1. KP₃Sn₃ in Pnma, no. 62, [010] axis strained uniaxially by -1.2%: DFT-PBE electron band mass 0.34 m0
2. Li₂MgO₈P₂Pb in P-3, no. 147, [11-20] axis strained uniaxially by +0.8%: DFT-PBE (remark: doubtful) electron band mass 0.72 m0
3. BaCaHf₂O₆ in P4/mmm, no. 123: DFT-r2SCAN electron band mass 0.50 m0
4. Al5C3N in P63/mmc, -1% uniaxial strain along [0001]: PBE+D3 electron band mass 0.34 m0
5. ZrSn3C4 in P-43m, +1% uniaxial strain along [001]: DFT-PBEsol electron band mass 0.39 m0
6. Cd₂Cl₆Zn in C2/m, no. 12, (010) biaxial strain, ε = +0.8%: DFT (LDA) electron band mass 0.32 m0
7. AlGa3O6 in R3: DFT (LDA) electron band mass 0.28 m0
8. SrTiO₃ (strontium titanium trioxide) in R3m, no. 160: BLYP electron band mass 1.00 m0; vs lab value: SrTiO3 (Pm-3m): electron mass = 1.5 mₑ (a cyclotron mass, at a low temperature, by quantum oscillations, on electron-doped single crystals)
9. Ge₂Sc₂Te₅ in P-3m1, no. 164, ε_biax = -3% in the (0001) plane, all other strains zero: r²SCAN+rVV10 electron band mass 0.54 m0
10. BaGe₃O₉Sn in P-6c2, no. 188, (10-10) biaxial strain, ε = +1.2%: DFT-PBEsol electron band mass 0.37 m0
11. B₂NP in P-4m2, no. 115: GFN1-xTB (tight binding) electron band mass 0.62 m0
12. Ba2ZrTiO6 in P4/mmm, at 16 GPa: DFT-PBEsol (remark: doubtful) electron band mass 0.62 m0
13. GeF₂ (germanium(II) fluoride) in P2₁2₁2₁, no. 19, (100) biaxial strain, ε = -0.5%: rev-vdW-DF2 (remark: doubtful) electron band mass 1.23 m0
14. C₃PbSi₂ in Imm2, no. 44, under uniaxial strain of +2.4% in the [010] direction, other dimensions fixed: DFT-PBE electron band mass 0.29 m0
15. alpha-germanium(II) sulfide: optB88-vdW electron band mass 0.32 m0
16. InO₄ScZn in R3m, no. 160: DFT-PBEsol electron band mass 0.26 m0